First-principles data

Ra2TeF2 in I4/mmm, (100) surface, 6.6 Å film / r2SCAN meta-GGA / work function 2.78 eV
ScAl₂Si₂(0001) surface in P3̄m1, no. 164, 12.3 Å slab / DFT-LDA / work function 4.36 eV
LaAg₄Al₂, film, in (100) orientation,, ~10 Å thick, indexed on the ordered crystal's axes, outermost Ag replaced by Au / HSEsol / work function 4.19 eV
SrCuZn₃(100) surface in Cmcm, no. 63, 6.0 Å slab / HSEsol / work function 3.42 eV
Au3Ag6In2 in C2/m, (100) surface, 8.7 Å film / r2SCAN meta-GGA / work function 4.25 eV
La3RhAg2In3 in P-62m, (10-10) surface, 19.5 Å film / HSE06 hybrid DFT / work function 2.66 eV
Ta₂NbP(010) surface in Cmcm, no. 63, 9.6 Å slab / mBEEF / work function 4.31 eV
Y2C electride in R-3m, (11-20) surface, 5.3 Å film / DFT-LDA / work function 3.13 eV; vs measured: Y2C (R-3m): work function = 2.9 eV (polycrystal, photoelectron spectroscopy)
La₂Cr₂CSi₂(100) surface in I4/mmm, no. 139, 6.0 Å slab / r2SCAN meta-GGA (remark: doubtful) / work function 3.08 eV
Hf₃TiP₄(112̄0) surface in P3m1, no. 156, 3.6 Å slab / rev-vdW-DF2 / work function 5.02 eV
Pd2Sn3 in P63/mmc, (0001) surface, 13.0 Å film / r2SCAN+SOC / work function 4.05 eV
MnP-type nickel germanide(110) surface, 5.8 Å slab / optB86b-vdW / work function 4.65 eV
Rh₃Ga₂Al₂(0001) surface in R3̄m, no. 166, 20.2 Å slab / r2SCAN+SOC / work function 4.82 eV
Ti₂Ga(001) surface in Cmcm, no. 63, 11.3 Å slab / HSE06 hybrid DFT / work function 4.28 eV
SrCo₂GeN(100) surface in Cmcm, no. 63, 3.9 Å slab / DFT (PBEsol) / work function 3.30 eV
Rh₄Co(112̄0) surface in R3̄m, no. 166, 7.9 Å slab / r2SCAN meta-GGA / work function 4.34 eV
CaCo₂Si₂N(100) surface in I4/mmm, no. 139, 5.5 Å slab / r2SCAN+rVV10 / work function 4.30 eV
La₄YSn₃(101) surface in I4/mcm, no. 140, 11.1 Å slab / TASK / work function 2.56 eV
Rh₃Cu₇(110) surface in C2/m, no. 12, 14.1 Å slab / HISS / work function 4.62 eV
CaYCu₂Ge₂(112̄0) surface in P3̄m1, no. 164, 8.4 Å slab / HSE06 hybrid DFT / work function 4.00 eV
Ru₃PtAl₄(112̄0) surface in R3̄m, no. 166, 6.3 Å slab / DFT (PBEsol) / work function 4.84 eV
Pd3AuSb8 in R-3, (0001) surface, 11.3 Å film / r2SCAN+SOC / work function 4.44 eV
Ti₅NbIr₆(001) surface in Immm, no. 71, 12.2 Å slab / r2SCAN meta-GGA / work function 4.52 eV
Ta₄Ru₃Al(110) surface in P4/mmm, no. 123, 8.5 Å slab / DFT (PBEsol) / work function 4.46 eV
W2MoVO8 in Cmm2, (010) surface, 10.2 Å film / DFT-LDA / work function 5.56 eV
FeSn₄(101) surface in P4/mcc, no. 124, 6.4 Å slab / DFT (PBEsol) / work function 4.16 eV
Ir₃Co₄Pt(110) surface in P4mm, no. 99, 3.7 Å slab / HSE06 hybrid DFT / work function 4.89 eV
TiMo₂S₅Se, As_S (site 1 of 5) in a sheet, 1 of 15 replaced / HSE06 hybrid DFT (remark: doubtful) / work function 6.16 eV
V₉Cu(010) surface in Cmmm, no. 65, 7.9 Å slab / vdW-DF3-opt2 / work function 4.75 eV
Nb₆FeAs₂(101̄0) surface in P6̄2m, no. 189, 18.3 Å slab / DFT (PBEsol) / work function 4.17 eV
AuSn₅Sb₄(100) surface in I4/mmm, no. 139, 8.5 Å slab / SG4 / work function 4.54 eV
ZrNbGa in I4/mmm, (100) surface, 7.6 Å film / DFT (PBEsol) / work function 3.76 eV